Simulation summary

## InAuMg<sub>2</sub> [Pmm2], +2% biaxial strain in the (010) plane, other dimensions held
WC results
calculated band gap: 0.00 eV

## GeS, sheet
PBEsol results
remark: doubtful: it relaxed to a cell whose proportions differ from the given one's by over 8%
calculated band gap: 1.24 eV

## Sn<sub>3</sub>S<sub>2</sub>Se [C2/m], +2% uniaxial strain along [001], other dimensions held
HSE06@PBE results
calculated band gap: 0.73 eV

## KHF<sub>2</sub> [I4/mcm], -2.4% biaxial strain in the (110) plane
HSE06@PBE results
calculated band gap: 9.91 eV

## Pd<sub>4</sub>S<sub>5</sub>F<sub>3</sub> [Imm2], at 3 GPa
PBE results
calculated band gap: 0.00 eV

## B<sub>2</sub>NP [P3m1], +1% biaxial strain in the (11-20) plane
HSE06@PBE results
calculated band gap: 1.22 eV

## Ti<sub>2</sub>PbCaO<sub>6</sub> [P4/mmm], at 8 GPa
LDA results
calculated band gap: 1.94 eV

## ordered SnS<sub>0.5</sub>Se<sub>0.5</sub>, nanosheet, on the lattice of Ge2SSe
LDA results
calculated band gap: 0.92 eV

## α-SeBr, at 2 GPa
HSE06@PBE results
calculated band gap: 1.39 eV

## Ga<sub>5</sub>InN<sub>6</sub> [R3], +0.8% biaxial strain in the (11-20) plane
PBE+D3(BJ) results
calculated band gap: 1.16 eV

## NbAlPb<sub>2</sub>O<sub>6</sub> [P4/mmm]
HSE06@PBE results
calculated band gap: 2.28 eV

## NbYO<sub>4</sub> [P2<sub>1</sub>]
PBE results
calculated band gap: 2.87 eV
experiment: NbYO4 (C2/c): band gap 4.4 eV (transmittance)

## SrGdCuO4 [I4mm]
PBEsol results
calculated band gap: 0.00 eV

## MnPTe3, sheet
PBEsol results
calculated band gap: 0.00 eV

## C, nanosheet, +1.5% biaxial strain in its plane
LDA results
calculated band gap: 0.00 eV

## MgGeO<sub>2</sub> [P4mm]
GW (G0W0 from PBE) results
calculated band gap: 2.56 eV

## CaCdZn2O4 [Amm2], +3% biaxial strain in the (010) plane, other dimensions held
GW (G0W0 from PBE) results
calculated band gap: 1.54 eV

## K2SeBr6 [Fm-3m], -1% uniaxial strain along [110]
PBE0 results
calculated band gap: 3.09 eV

## NbOCl<sub>3</sub> [P-42<sub>1</sub>m], +3.6% uniaxial strain along [100]
HSE06@PBE results
calculated band gap: 4.52 eV

## YInGa2N4 [Cm]
vdW-DF2 results
calculated band gap: 0.53 eV

## SiO2 [P6222], +1.5% biaxial strain in the (0001) plane
PBEsol results
calculated band gap: 5.51 eV
experiment: unstrained SiO2 (amorphous, fused silica): band gap 9.0 eV (298 K)

## Al<sub>2</sub>ZnS<sub>4</sub> [Fd-3m]
PBE0@PBE results
calculated band gap: 4.13 eV
experiment: band gap 3.42 eV (spinel)

## TlGaSeTe [P-6m2], +1.5% biaxial strain in the (0001) plane
PBE+D3(BJ) results
calculated band gap: 0.00 eV

## Mo2SSe2Te [P3m1], +4.5% shear strain between [11-20] and [0001]
GW (G0W0 from PBE) results
remark: doubtful
calculated band gap: 0.95 eV